DFT results

crystal  symmetry  functional  remark  cell volume per atom [Å3/atom]  experiment
tetragonal CsAuCl3 perovskite  I4/mmm  r2SCAN-L  -  30.5  volume 30.49 Å³/atom (diffraction)
cubic BaSnO3  Pm-3m  revPBE  -  14.9  volume 13.87 Å³/atom (diffraction)
B1 LiBr  -  MACE-MPA-0 (a learned potential that was trained on PBE), at its own relaxed structure and not DFT's  -  21.1  volume 20.81 Å³/atom (diffraction)
CrB-type HfPt  -  PET-OMat (a learned potential that was trained on PBE), at its own relaxed structure and not DFT's  -  18.9  HfPt (Pm-3m): volume 16.85 Å³/atom (diffraction)
GGG (Gd3Ga5O12)  -  r2SCAN+rVV10  -  11.7  volume 11.87 Å³/atom (diffraction)
N1 Ti1  -  PET-OMat (a learned potential that was trained on PBE), at its own relaxed structure and not DFT's  -  9.6  volume 9.51 Å³/atom (diffraction)
rhombohedral As1 Sb1  R3m  B3LYP  it relaxed far from the starting structure  62.8  As1 Sb1 (R-3m): volume 25.35 Å³/atom (diffraction)
Heusler Pd2HfIn  -  r2SCAN+rVV10  -  17.3  -
C14 ZrAl2  P63/mmc  HSE06+D3  -  16.7  -
orthorhombic B4 O7 Pb1  Pmn21  RPBE  -  9.1  volume 8.58 Å³/atom (293 K, diffraction)
hexagonal Cs2 O12 Te1 W3  P63  DFT-PBE  -  17.1  volume 16.03 Å³/atom (296 K, diffraction)
LiOH  P4/nmm  vdW-DF3-opt2  -  8.8  volume 9.08 Å³/atom (diffraction)
K4Si23  Pm-3n  r2SCANh  -  20.1  volume 20.24 Å³/atom (diffraction)
red bronze KMo3O9  -  LAK  -  13.7  volume 13.59 Å³/atom (diffraction)
cubic Cd2 O12 S3 Tl2  P213  BLYP  -  16.3  volume 14.69 Å³/atom (diffraction)
macedonite (PbTiO3)  -  DFT-PBEsol  -  12.7  volume 12.67 Å³/atom (158 K, diffraction)
α-Zn3P2  P42/nmc  MS2  -  18.1  volume 18.59 Å³/atom (diffraction)
sulvanite Cu3VS4  P-43m  r2SCAN0  -  19.9  volume 19.59 Å³/atom (diffraction)
cubic Pd1 Sc1  Pm-3m  RPBE  -  18.8  volume 17.69 Å³/atom (diffraction)
orthorhombic Rh2 S3  Pbcn  revTPSS  -  15.6  volume 15.54 Å³/atom (diffraction)
FeB-type LaSi  -  vdW-DF2  -  27.6  volume 25.16 Å³/atom (diffraction)
BaIn2O4  P21/c  RPBE  -  15.8  volume 14.68 Å³/atom (diffraction)
Cu3Mg(OH)6Cl2  P-3m1  vdW-DF-cx  -  10.6  volume 10.88 Å³/atom (293 K, diffraction)
orthorhombic Au1 Cd1 Cs1 S2  Cmme  r2SCAN-L  -  28.8  volume 27.93 Å³/atom (diffraction)
B1 YN  -  DFT-HSE06  -  14.6  volume 14.65 Å³/atom (diffraction)
Heusler Co2FeGe  Fm-3m  rev-vdW-DF2  -  11.6  -
empressite (AgTe)  -  HSE06+D3  -  24.2  volume 25.74 Å³/atom (diffraction)
Cu2MgSiS4  Pmn21  OFR2  -  18.4  volume 18.83 Å³/atom (293 K, diffraction)
C40 TaSi2  -  PET-MAD (a learned potential that was trained on r2SCAN), at its own relaxed structure and not DFT's  -  14.2  volume 14.47 Å³/atom (diffraction)
calcite-type VBO3  -  optB88-vdW  -  9.0  volume 8.64 Å³/atom (diffraction)
Th3P4-type La3S4  -  rVV10  -  24.4  volume 23.52 Å³/atom (diffraction)
tetragonal CeC2  I4/mmm  optB86b-vdW  -  14.7  volume 16.21 Å³/atom (diffraction)